Calculated properties

Within PBEsol, a two-dimensional crystal of Sn2ZrPtS8 is found to have a valence band maximum below the vacuum level of 6.4 eV.

Within PW91, K2Ag4Cl4IBr [Pm, #6] is found to have a CBM effective mass of 0.44 mₑ.

Within PBE0+D3(BJ), lithium fluoride [Fm-3m, #225] is found to have a calculated largest energy gap near the Fermi level of 12.30 eV and a calculated energy gap between occupied and unoccupied states of 12.30 eV. As measured, it has a band gap of 13.6 eV (NaCl structure).

Within PBE, KScHfSnO6 [Pm, #6] is found to have a CBM effective mass of 0.46 mₑ.

Within LDA, Ga3Te2Se [C2/m, #12] is found to have a calculated VBM–CBM gap of 0.7 eV. Measurements on Ga3Te2Se (alloy, C2/m) find a band gap of 1.78 eV (nanostructure, room-temperature photoluminescence).

Within AM05, a (110)-oriented slab of caesium iodide (thickness ~11 Å, K replacing the outermost Cs atoms) is found to have a CBM depth below vacuum of 1.4 eV.

A two-dimensional crystal of BaSrF2I2 was studied in r2SCAN, where its CBM depth below vacuum equals 2.1 eV.

Neutral v_P (site 3 of 7) in Ga4Al4P7As [P3m1, #156] (48-site supercell) was studied in PBEsol (remark: doubtful), where its total magnetization of the cell equals 0.249 μ_B and its maximum atom-resolved spin moment equals 0.028 μ_B.

Within PBE, Ga_Si in HfNi2Si2 [I4/mmm, #139] (doped with 10% gallium and biaxially strained by -1.6% in the (001) plane) is found to have a length of lattice vector a of 3.692 Å, a lattice parameter c of 9.920 Å, a mean dopant–neighbour distance over the 5 closest atoms of 2.346 Å and a change in average atomic volume of 0.688 %.

Within PBEsol, Au_Cd in Li2CdPb [Fm-3m, #225] (1-in-8 replacement) (remark: doubtful) is found to have a substitutional energy of -0.2 eV.

The (0001) surface of RhPd2 [P-3m1] (13.5 Å film) was studied in PBE, where its mean nearest-neighbour (NN) spacing equals 2.734 Å, its film thickness measured between the outermost atomic centers equals 11.19 Å and its shortest interatomic distance equals 2.729 Å.

Within r2SCAN, IrPtAg2 [Pmm2, #25] (remark: doubtful) is found to have a DOS near EF (about ±0.4 eV) of 0.669 states/eV per atom.